crystal & space group & system & method & remark & result & observed \\
\hline
Ga6NP5 & P3m1 & - & M05 & - & calculated Eg^dir 1.082 eV & - \\
BaLi₂O₄Si & I4̄2m, tetragonal & - & evGW@r²SCAN & - & calculated Eg^dir 7.940 eV; median energy of optical transitions 14.31 eV & - \\
Br₂HTl & I4/mcm, tetragonal & - & TASK & - & calculated Eg^dir 4.441 eV & - \\
CaSnTe₂ & P4/mmm, tetragonal & - & HSE06 & doubtful & calculated Eg^dir 0.482 eV & - \\
B₂O₆SiZn & R3̄, rhombohedral & keeping the NiB₂SiO₆ lattice & GAM & - & calculated Eg^dir 5.211 eV & - \\
HfO₂ & Pmn2₁, orthorhombic & sheared by +3.38% between the [100] and [010] axes & HSE06 & - & calculated Eg^dir 5.803 eV; E_strained − E_unstrained 3.640 meV per atom; σ_shear 3.071 GPa & unstrained HfO2 (monoclinic, P21/c): smallest direct gap = 5.61 eV (powder, 300 K, diffuse reflectance) \\
orthorhombic AgAlO₂ & - & - & HSE06 & - & calculated Eg^dir 2.609 eV; orientationally averaged effective hole mass (harmonic average) 2.083 mₑ & - \\
AlNaS₂ & P3̄m1, trigonal & - & PBEsol+D3(BJ) & - & calculated Eg^dir 3.215 eV & - \\
O₃S & P2₁/c, monoclinic & sheared by +2.25% between the [001] and [010] axes & HSE06+D3(BJ) & - & calculated Eg^dir 7.596 eV; median energy of optical transitions 13.17 eV & - \\
CF₃I & Cmc2₁, orthorhombic & - & PBEsol+D3 & - & calculated Eg^dir 3.015 eV & - \\
KNaZn3O4 & Cm & +1.5% biaxial strain in the (001) plane & PBEsol & - & calculated Eg^dir 1.155 eV & - \\
GaN₅Sc₂Y₂ & R3̄m, rhombohedral & keeping the Sc₂In₂GaN₅ lattice & MS0 & - & calculated Eg^dir 1.466 eV & - \\
SrIn2CdCl6 & R3 & - & WC+SOC & - & calculated Eg^dir 3.269 eV & - \\
CdZnTe2 & R3m & - & HSE06@PBE & - & calculated Eg^dir 1.589 eV & - \\
Sc2S2Se & Immm & +4.5% shear strain between [001] and [100] & HSE06 & - & calculated Eg^dir 2.609 eV; orientationally averaged effective hole mass (harmonic average) 0.348 mₑ; E_strained − E_unstrained 6.263 meV per atom; σ_shear 2.018 GPa & - \\
SnBr2 & Pnma & -1.5% uniaxial strain along [001] & HSE06 & - & calculated Eg^dir 3.190 eV & unstrained SnBr2 (Pnma): band gap = 3.4 eV (powder, 300 K, diffuse reflectance) \\
beta-CCuNS & R3m, rhombohedral & biaxially strained by -2% in the (101̄0) plane & HSEsol & - & calculated Eg^dir 3.291 eV & CCuNS (rhombohedral beta-CCuNS, R3m): smallest direct gap = 3.84 eV (film, UV-vis absorption) \\
O₁₉Ta₇Y & P6̄c2, hexagonal & biaxially strained by +0.5% in the (0001) plane & HSE06 & - & calculated Eg^dir 4.844 eV & - \\
SiP2O6F2 & P-3 & +1.5% biaxial strain in the (0001) plane, other dimensions held & HSE06+D3 & - & calculated Eg^dir 8.615 eV; E_strained − E_unstrained 1.716 meV per atom; average in-plane stress (σxx + σyy)/2 (tensile > 0) 2.191 GPa & - \\
SSe₂Te₃Zn₆ & Pmm2, orthorhombic & - & LDA & - & calculated Eg^dir 0.796 eV & - \\
F₄GaH₂K₃ & C2/m, monoclinic & - & vdW-DF-C09 & - & calculated Eg^dir 5.599 eV & - \\
C₂₆H₁₂Se₈ & P1̄, triclinic & keeping the C₂₆H₁₂S₈ lattice & DD-RSH-CAM & - & calculated Eg^dir 2.318 eV & - \\
Al₂Mg₂Se₅ & P3̄m1, trigonal & sheared by +1.5% between the [11̄00] and [0001] axes & PBE0 & - & calculated Eg^dir 2.873 eV & - \\
LiO₄Tc & Cmcm, orthorhombic & keeping the LiMnO₄ lattice & BLYP & - & calculated Eg^dir 2.755 eV & - \\
C₄H₆Cl₁₀Ge₄ & P1̄, triclinic & - & rVV10 & - & calculated Eg^dir 3.439 eV & - \\
CdLi₂SiTe₄ & I4̄2m, tetragonal & - & r2SCAN & - & calculated Eg^dir 1.628 eV & - \\
F₅KPb₂ & I4/mmm, tetragonal & - & r²SCAN+rVV10 & - & calculated Eg^dir 4.344 eV & - \\
BiF3 & P63/mmc & - & PBEsol & - & calculated Eg^dir 5.229 eV & - \\
COS & R3m, rhombohedral & P = 4 GPa & HSE06+D3 & - & calculated Eg^dir 5.727 eV & - \\
C₄H₆N₂Te₂Si & Pmmn, orthorhombic & P = 1 GPa & r²SCAN+rVV10+SOC & - & calculated Eg^dir 2.755 eV & - \\
Mg₄SSe₄Zn & P1, triclinic & -1% axial strain in the [001] direction & TASK & - & calculated Eg^dir 4.619 eV & - \\
PbI2 & Pnma & - & DD-RSH-CAM & - & calculated Eg^dir 3.466 eV & PbI2 (hexagonal, P-3m1): band gap = 2.32 eV (298 K) \\